{"compound": "LiRhAl2", "space_group": "#225", "system": "on the lattice of LiRhGa2", "method": "DFT-r2SCAN", "elastic constant C44 [GPa]": 104.9, "VRH Poisson's ratio": 0.281, "longitudinal acoustic velocity (polycrystalline average) [km s⁻¹]": 6.504, "polycrystalline transverse sound velocity [km s⁻¹]": 3.590, "Debye temperature from elastic constants [K]": 499.6}
{"compound": "SrSi2", "space_group": "#191", "method": "PET-OMAD-S (machine-learned potential)", "elastic constant C44 [GPa]": 39.76, "VRH Poisson's ratio": 0.360}
{"compound": "Sr3NiFe2O6", "space_group": "#123", "method": "SevenNet-l3i5 (machine-learned potential)", "elastic constant C44 [GPa]": 33.02}
{"compound": "Hf4TiN5", "space_group": "#139", "method": "PET-MAD-S 1.6 (machine-learned potential)", "elastic constant C44 [GPa]": 94.07, "VRH Poisson's ratio": 0.260, "longitudinal acoustic velocity (polycrystalline average) [km s⁻¹]": 5.758, "polycrystalline transverse sound velocity [km s⁻¹]": 3.279, "Debye temperature from elastic constants [K]": 483.6}
{"compound": "Al2ScLuO6", "space_group": "#156", "method": "SevenNet-l3i5 (machine-learned potential)", "elastic constant C44 [GPa]": 30.25, "VRH Poisson's ratio": 0.260, "longitudinal acoustic velocity (polycrystalline average) [km s⁻¹]": 5.354, "polycrystalline transverse sound velocity [km s⁻¹]": 3.049, "Debye temperature from elastic constants [K]": 441.7}
{"compound": "face-centered cubic Ru", "method": "DFT (LDA)", "elastic constant C44 [GPa]": 273.8, "VRH Poisson's ratio": 0.258, "longitudinal acoustic velocity (polycrystalline average) [km s⁻¹]": 7.056, "polycrystalline transverse sound velocity [km s⁻¹]": 4.028, "Debye temperature from elastic constants [K]": 562.7, "experiment": "Ru (P63/mmc): transverse speed of sound = 3668 m/s (polycrystal, 293 K), Debye temperature = 600 K (0 K); Ru (hcp, P63/mmc): Poisson's ratio = 0.251, longitudinal speed of sound = 6.53 km/s (293 K)"}
{"compound": "LiTaO3", "space_group": "R-3c", "method": "SevenNet-l3i5 (machine-learned potential)", "elastic constant C44 [GPa]": 98.18}
{"compound": "In2ScAlO4", "space_group": "P-3m1", "method": "DFT-PBE", "remark": "doubtful", "elastic constant C44 [GPa]": 40.48, "VRH Poisson's ratio": 0.286, "longitudinal acoustic velocity (polycrystalline average) [km s⁻¹]": 6.080, "polycrystalline transverse sound velocity [km s⁻¹]": 3.326, "Debye temperature from elastic constants [K]": 464.2}
{"compound": "Cu2Co2N", "space_group": "#123", "method": "PET-OMat-S (machine-learned potential)", "elastic constant C44 [GPa]": 64.40, "VRH Poisson's ratio": 0.333, "longitudinal acoustic velocity (polycrystalline average) [km s⁻¹]": 5.698, "polycrystalline transverse sound velocity [km s⁻¹]": 2.849, "Debye temperature from elastic constants [K]": 429.2}
{"compound": "NbTi2W3N6", "space_group": "P3m1", "method": "PET-OMAD-S (machine-learned potential)", "elastic constant C44 [GPa]": 226.1, "VRH Poisson's ratio": 0.249, "longitudinal acoustic velocity (polycrystalline average) [km s⁻¹]": 7.149, "polycrystalline transverse sound velocity [km s⁻¹]": 4.132, "Debye temperature from elastic constants [K]": 635.6}
{"compound": "Ga3Al4As7", "space_group": "#160", "system": "R3m order with 29% unlike pairs", "method": "PET-OMAD-S+D3(BJ) (machine-learned potential)", "elastic constant C44 [GPa]": 32.12, "VRH Poisson's ratio": 0.279, "H_V (empirical estimate) [GPa]": 5.562, "longitudinal acoustic velocity (polycrystalline average) [km s⁻¹]": 5.162, "polycrystalline transverse sound velocity [km s⁻¹]": 2.859, "Debye temperature from elastic constants [K]": 337.7}
{"compound": "YScAlN3", "space_group": "P3m1", "method": "PET-OMAD-S (machine-learned potential)", "elastic constant C44 [GPa]": 116.4, "VRH Poisson's ratio": 0.250, "longitudinal acoustic velocity (polycrystalline average) [km s⁻¹]": 8.396, "polycrystalline transverse sound velocity [km s⁻¹]": 4.848, "Debye temperature from elastic constants [K]": 716.1}
{"compound": "NbP", "space_group": "#109", "method": "optB88-vdW", "elastic constant C44 [GPa]": 90.28, "VRH Poisson's ratio": 0.268, "longitudinal acoustic velocity (polycrystalline average) [km s⁻¹]": 7.088, "polycrystalline transverse sound velocity [km s⁻¹]": 3.991, "Debye temperature from elastic constants [K]": 521.9, "experiment": "C44 = 109 GPa (tetragonal non-centrosymmetric, single crystal, 77 K, ultrasound pulse-echo)"}
{"compound": "CdCl2-type NiCl2", "space_group": "R-3m", "method": "r2SCAN+rVV10", "elastic constant C44 [GPa]": 7.10, "largest on-site spin moment [μ_B]": 1.591, "VRH Poisson's ratio": 0.259, "experiment": "ordered moment = 2.11 μB (for Ni)"}
{"compound": "ScGaN2", "space_group": "#156", "system": "on the lattice of ScInN2", "method": "SevenNet-0 (machine-learned potential)", "elastic constant C44 [GPa]": 51.20}
{"compound": "Ti2V2CN", "space_group": "I-4m2", "method": "PET-OMat-S (machine-learned potential)", "elastic constant C44 [GPa]": 58.62}